KMgAs (P4/nmm): calculated and measured properties

### Lattice constant c
| source | value | notes |
|---|---|---|
| lab | 7.716 Å | - |
| PBEsol | 7.728 Å | calculated |
| r2SCAN | 7.755 Å | calculated |
| PBE | 7.869 Å | calculated |

### Lattice constant a
| source | value | notes |
|---|---|---|
| lab | 4.546 Å | - |
| PBEsol | 4.525 Å | calculated |
| r2SCAN | 4.546 Å | calculated |
| PBE | 4.577 Å | calculated |